DFT results

La₄Au₂CuAgAl₁₂ (I4mm, no. 107)
functional: PET-OMat-S (machine-learned potential)
shear modulus (Hill average): 45.95 GPa
Young's modulus (Hill average): 115.9 GPa
highest zone-centre vibration of the computed cell: 332.7 cm⁻¹
energy of mixing from La2AuAgAl6 and La2AuCuAl6 in the P4mm structure: -0.758 meV/atom

TaMoN2 (P-3m1), neutral Mo vacancy, 36-atom cell, from the pure elements
functional: PBEsol
defect formation energy: 1.28 eV

Zn₅SeTe₄(112̄0) (R3m, no. 160), 6.4 Å thick film
functional: PBEsol
surface energy: 0.35 J/m2

lithium gallium oxide (LiGaO₂) (I4₁/amd, no. 141), (001) face, 6.4 Å thick film
functional: PBEsol
surface energy: 1.16 J/m2

InGaPAs (P3m1, no. 156), neutral Ga antisite on the As site (next to 3 Ga and 1 In), relative to the pure elements, supercell of 32 atoms
functional: PBE
remark: doubtful
defect formation energy: 1.62 eV

Ag-Cu-In compound AgCuIn₄ (I422, no. 97), (100) face, 10.2 Å thick film
functional: PBEsol
work function: 4.05 eV

tin sulfide (SnS₂) (I4̄2d, no. 122), (110) face, 8.7 Å thick film
functional: rVV10
electron affinity: 5.16 eV
lab value: SnS2 (P-3m1): electron affinity = 4.24 eV

indium gallium antimonide (In₄GaSb₅) (R3m, no. 160)
functional: MACE-MPA-0 (machine-learned potential)
energy of formation: -0.12 eV/atom

BeGeAs₂(112̄0) (R3m, no. 160), 7.6 Å thick film
functional: SevenNet-l3i5 (machine-learned potential)
surface energy: 0.58 J/m2

osmium ruthenium phosphide (OsRuP₄) (P2₁/c, no. 14)
functional: PBEsol
longitudinal speed of sound in a polycrystal: 7.306 km/s
transverse speed of sound in a polycrystal: 4.423 km/s
elastic Debye temperature: 597.8 K

Ga₃Al₂P₃As₂ (Imm2, no. 44)
functional: PBEsol
volume: 21.2 Å³/atom

zinc blende InP(110) (F4̄3m, no. 216), 16.6 Å thick film
functional: PBEsol
electron affinity: 4.21 eV
lab value: electron affinity = 4.4 eV ((110) face, derived from the photoelectric threshold)

Pb₂SnSe₂Te(110) (I4/mmm, no. 139), 9.2 Å thick film
functional: PBE
remark: doubtful: it includes the strain energy of another functional's geometry
surface energy: 0.20 J/m2

Mn5Fe3 (I4/mmm), neutral Mn vacancy (next to 4 Fe and 8 Mn), 32-atom cell, Mn-rich
functional: MACE-MPA-0 (machine-learned potential)
defect formation energy: 2.09 eV

6H-ZnS (P6₃mc, no. 186)
functional: r²SCAN
lattice constant a: 3.809 Å
lattice constant c: 18.68 Å
lab value: a = 3.82, c = 18.72 Å (6H)

tantalum selenide (TaSe₂) (P6₃/mmc, no. 194), 2D sheet, 4-layer slab
functional: PBE+D3(BJ)
density of states within about 0.2 eV of the Fermi level: 0.804 states/eV per atom